Calculated properties

## PtSn<sub>2</sub>S<sub>6</sub> [No. 12]
r2SCAN+D3(BJ) results
mean spacing of the layers: 5.727 Å

## K2P3 [Fddd]
DFT (PBEsol) results
calculated widest gap near the Fermi level: 0.935 eV
calculated gap between filled and empty levels: 0.935 eV

## TaMo4CN4 [P3m1], O substituting for C, 1 in 4
HSE06 hybrid DFT results
substitution energy: 0.20 eV

## 3R-AlAgO<sub>2</sub>, Co<sub>Al</sub>, 1 of 16 replaced
HISS results
calculated widest gap near the Fermi level: 3.634 eV
calculated gap between filled and empty levels: 3.634 eV
observed: undoped AlAgO2 (R-3m): optical gap 3.6 eV (powder, diffuse reflectance)

## InPd<sub>6</sub>La [No. 123], V<sub>Pd</sub>[0] (next to 2 In, 2 La and 8 Pd), supercell size: 32 atoms, reference: pure elements
r2SCAN+SOC results
formation energy: 1.15 eV

## Ga<sub>2</sub>In<sub>5</sub>As<sub>3</sub>Sb<sub>4</sub> [No. 8], V<sub>As</sub>[0] (next to 4 In), supercell size: 42 atoms, reference: pure elements
DFT-LDA results
remark: doubtful: it includes the strain energy of another functional's geometry
formation energy: 2.33 eV

## Ca2Pd3AuSi4 [P-4m2]
HSE06 hybrid DFT results
density of states within about 0.4 eV of the Fermi level: 0.379 states/eV per atom

## Al<sub>3</sub>PAs<sub>2</sub> [No. 36]
HSE06 hybrid DFT results
formation energy: -0.66 eV/atom

## ordered In<sub>0.8</sub>Ga<sub>0.2</sub>P<sub>0.2</sub>As<sub>0.8</sub> [No. 8], O<sub>i</sub>[0], 30-atom host supercell
B1WC results
calculated widest gap near the Fermi level: 0.864 eV
calculated gap between filled and empty levels: 0.864 eV

## Ag<sub>3</sub>Au<sub>2</sub> (001) [No. 12], film 4.5 angstroms in thickness
HSE06 hybrid DFT results
density of states within about 0.2 eV of the Fermi level: 0.193 states/eV per atom

## ZrAg<sub>2</sub>Sr<sub>2</sub>S<sub>5</sub> [No. 12], V<sub>Ag</sub>[0], supercell size: 30 atoms, reference: pure elements
HSE06 hybrid DFT results
remark: doubtful: it includes the strain energy of another functional's geometry
formation energy: 1.33 eV

## VTi<sub>2</sub>Hf<sub>2</sub>N<sub>5</sub> [No. 166], Hf<sub>V</sub>[0], supercell size: 40 atoms, reference: pure elements
r2SCAN+SOC results
remark: doubtful: it includes the strain energy of another functional's geometry
formation energy: -1.65 eV

## Ti<sub>6</sub>NO<sub>2</sub> (11-20) [No. 162], film 5.1 angstroms in thickness
PBEsol+U results
remark: doubtful: it includes the strain energy of another functional's geometry
surface energy: 2.73 J/m2

## RhRu<sub>4</sub>Ti<sub>5</sub> (110) [No. 123], film 4.3 angstroms in thickness
r2SCAN meta-GGA results
calculated band gap: 0.00 eV

## Ga<sub>7</sub>P<sub>6</sub>As [No. 160], P<sub>Ga</sub>[0] (site 2 of 7), 42-atom host supercell
r2SCAN meta-GGA results
mean outward shift of the defect site's first shell of neighbours: 0.054 Å
largest shift of a host atom: 0.073 Å

## MgRb<sub>2</sub>Cl<sub>2</sub>I<sub>2</sub> (100) [No. 139], film 10.2 angstroms in thickness
mBEEF results
electron affinity: 1.86 eV

## AgPdZrMg (110) [No. 216], film 18.6 angstroms in thickness
r2SCAN+SOC results
work function: 3.84 eV

## In<sub>2</sub>AuTi [No. 123], Pb<sub>In</sub>, 1 of 16 replaced
HISS results
density of states within about 0.4 eV of the Fermi level: 0.427 states/eV per atom

## Al<sub>2</sub>Cu<sub>2</sub>PtRu<sub>3</sub> [No. 69]
BEEF-vdW results
formation energy: -0.26 eV/atom

## chalcopyrite AlCuSe<sub>2</sub>
GW (G₀W₀@r2SCAN) results
calculated widest gap near the Fermi level: 1.799 eV
calculated gap between filled and empty levels: 1.799 eV
observed: band gap 2.6 eV

## CoIn6 [P4/mmm], Ge substituting for In (site 2 of 3), 1 in 24
HSE06 hybrid DFT results
density of states within about 0.4 eV of the Fermi level: 0.491 states/eV per atom

## Mg3Rh3In [R-3m], Cu substituting for Rh, 1 in 12
r2SCAN meta-GGA results
substitution energy: 0.96 eV

## CdS [No. 160]
r2SCAN+D3(BJ) results
volume: 25.0 Å³/atom
observed: CdS (F-43m): volume 24.81 Å³/atom (diffraction)

## RuFeRhGa [F-43m], Ag substituting for Ru, 1 in 8
r2SCAN meta-GGA results
density of states within about 0.4 eV of the Fermi level: 0.344 states/eV per atom
spin polarisation near the Fermi level: 25.49 %
net spin moment of the cell: 35.33 μB
largest spin moment on one atom: 3.293 μB